DFT results

Calculations on BiFePbO₅ [C2/m] with PBE+U yield a highest spin magnetic moment among all atomic sites of 4.170 Bohr magnetons.

With DFT (PBEsol), we obtain for Ga₂S₂Te [I4/mmm] an electronic density of states near the Fermi level (within about 0.2 eV) of 0.642 states/eV per atom.

Experimentally, TiO2 (rutile, P42/mnm) has a density of 4.25 g/cm³. Calculations on titanium dioxide (TiO₂) [Fd-3m] with DFT-LDA yield a lattice parameter a of 8.292 angstrom, a density ρ of 1.861 g/cm3 and a mean nearest-neighbour (NN) spacing of 1.795 angstrom.

Calculations on HfNi12Ga3 [P4/mmm] (-1% biaxial strain in the (001) plane) with DFT-LDA yield a magnetic moment of 0.01 μ_B/atom.

Calculations on CoNiCuAl [I-4m2] with DFT (PBEsol) yield an electronic density of states near the Fermi level (within about 0.2 eV) of 1.217 states/eV per atom, a Fermi-surface average of vF of 1.816 10⁵ m/s, a spin polarization near the Fermi level of -62.79 % and a highest spin magnetic moment among all atomic sites of 0.699 Bohr magnetons.

With r2SCAN meta-GGA, we obtain for AgPt3Au2 [C2] (+1.6% biaxial strain in the (001) plane, other dimensions held) an electronic density of states near the Fermi level (within about 0.2 eV) of 0.615 states/eV per atom, an E_strain of 10.00 meV atom⁻¹ and a mean in-plane normal stress in the tension-positive convention of 5.915 GPa.

Calculations on Pb₂NbSnO₆ [P4/mmm] with DFT (PBE) yield an atomic volume of 14.1 Å3/atom.

With GFN1-xTB (tight binding), we obtain for TiS2 [P-3m1] (+1.5% biaxial strain in the (0001) plane) (remark: doubtful: it relaxed to a cell whose proportions differ from the given one's by over 8%) a lowest zone-center optical phonon frequency (negative if imaginary) of 219.3 cm-1.

Calculations on BaSrTi2O6 [Amm2] (+1.5% biaxial strain in the (001) plane) with DFT (PBE) (remark: doubtful) yield a harmonic average of the effective mass of holes over crystal directions of 1.183 m_0.

With PBE0+D3(BJ), we obtain for InGa₅Sc₂N₈ [P-42m] (+2% uniaxial strain along [001]) a theoretical energy band gap of 3.88 eV.

Calculations on In₂VCS [P-6m2] with DFT (PBE) yield a magnetic moment of 0.12 μ_B/atom.

Calculations on NaNdO₂ [I4₁/amd] with DFT (PBE) yield a highest spin magnetic moment among all atomic sites of 2.880 Bohr magnetons.

Calculations on Mg₂ScPO₂ [I4/mmm] with r²SCAN+rVV10 (remark: doubtful: it includes the strain energy of another functional's geometry) yield a formation energy of -2.44 eV per atom.

With Stillinger-Weber (force field), we obtain for CdHgS₂ [P-4m2] a Hill-averaged shear modulus GH of 32.34 GPa, a Hill-averaged Young's modulus of 83.16 GPa, a second-order elastic constant C11 of 110.7 GPa, a second-order elastic constant C12 of 34.89 GPa, a second-order elastic constant C13 of 47.77 GPa and a second-order elastic constant C33 of 99.91 GPa.

Calculations on SbGaSe₂Te [Cm] with DFT-LDA (remark: doubtful) yield an electronic density of states near the Fermi level (within about 0.2 eV) of 0.189 states/eV per atom.

With DFT (PBEsol), we obtain for CuAu-ordered Ga₂AsSb a formation energy of -0.19 eV per atom.

Calculations on NiAs-type PtSn [P6₃/mmc] (-2% uniaxial strain along [11-20]) with MACE-MPA-0 (machine-learned potential) yield a lowest zone-center optical phonon frequency (negative if imaginary) of 77.40 cm-1.

Calculations on LaOBiTe2 [P4/nmm] with DFT-LDA yield a me* of 0.21 m_0.

Calculations on TaNb₂CN₂ [C2] (+3.6% biaxial strain in the (100) plane) with PET-OMat-S (machine-learned potential) yield an atomic volume of 11.8 Å3/atom.

With DFT (PBEsol), we obtain for Co₂NiAl [C2/m] an electronic density of states near the Fermi level (within about 0.2 eV) of 1.299 states/eV per atom, a Fermi-surface average of vF of 2.103 10⁵ m/s, a spin polarization near the Fermi level of -58.86 %, a highest spin magnetic moment among all atomic sites of 1.220 Bohr magnetons, an isotropically averaged Drude plasma energy of 5.062 eV and a direction-averaged ρλ of 6.822 10⁻¹⁶ Ω m².

In the lab, SnO2 (P42/mnm) shows a C33 of 449 GPa (single crystal, ultrasonic pulse superposition), a C44 of 103.1 GPa (single crystal, 300 K), a Poisson's ratio of 0.29 (298 K), a longitudinal speed of sound of 7.062 km/s (rutile, 298 K, Hill average from single-crystal constants, ultrasonic pulse), a transverse speed of sound of 3.818 km/s (rutile, 298 K, Hill average from single-crystal constants, ultrasonic pulse) and a Debye temperature of 563 K (rutile). With DFT (PBE), we obtain for tetragonal rutile tin dioxide a second-order elastic constant C33 of 374.7 GPa, a second-order elastic constant C44 of 84.37 GPa, a VRH Poisson's ratio of 0.289, a longitudinal sound velocity vl (polycrystalline) of 6.546 km/s, a transverse wave speed cT in a polycrystalline solid of 3.564 km/s and a Debye temperature from elastic constants of 508.5 K.

With DFT (PBEsol), we obtain for Sr₂SnTiO₆ [Pmm2] (remark: doubtful) a harmonic average of the effective mass of holes over crystal directions of 1.108 m_0.

With DFT (PBE), we obtain for ScHf₃ [P6₃/mmc] (-0.8% uniaxial strain along [0001]) a theoretical energy band gap of 0.00 eV.

Calculations on TiNiCu2Al8 [P422] with SevenNet-0 (machine-learned potential) (remark: doubtful: it relaxed to a cell whose proportions differ from the given one's by over 8%; without LO-TO splitting) yield a top zone-centre optical mode of 316 cm-1.

With DFT (PBEsol), we obtain for HfTiV₂N₄ [P2/m] (+3% biaxial strain in the (001) plane) an electronic density of states near the Fermi level (within about 0.2 eV) of 0.562 states/eV per atom, an E_strain of 26.53 meV atom⁻¹ and a mean in-plane normal stress in the tension-positive convention of 14.77 GPa.

Experimentally, AlN (P63mc) has a volume of 10.43 Å³/atom (diffraction). Calculations on w-aluminum nitride with DFT (PBE) yield an atomic volume of 10.7 Å3/atom.

Calculations on Pb₂Si₃CGe₄ [R3m] (at 3 GPa) with DFT (PBEsol) yield an atomic volume of 21.4 Å3/atom.

With MACE-MPA-0 (machine-learned potential), we obtain for Nb₃GeO₈ [P4/mmm] a lowest zone-center optical phonon frequency (negative if imaginary) of -192.1 cm-1.

Measurements on Bi2S3 (Pnma) find a volume of 24.91 Å³/atom (diffraction). Calculations on bismuth sulfide (Bi₂S₃) [R-3m] with r²SCAN+rVV10 yield an atomic volume of 26.2 Å3/atom.

Calculations on Ag₂PbSnS₄ [C2/m] (+0.8% uniaxial strain along [100]) with DFT (PBEsol) yield an electronic density of states near the Fermi level (within about 0.2 eV) of 0.216 states/eV per atom, an E_strain of 0.224 meV atom⁻¹ and a uniaxial stress (tension positive) of 0.477 GPa.

Calculations on Be2AsI [P3m1] with PBE+D3(BJ) yield a me* of 0.40 m_0.

Calculations on B₂Nb₂SO₇ [Cm] (-2% biaxial strain in the (010) plane) with DFT (PBEsol) yield a me* of 2.74 m_0.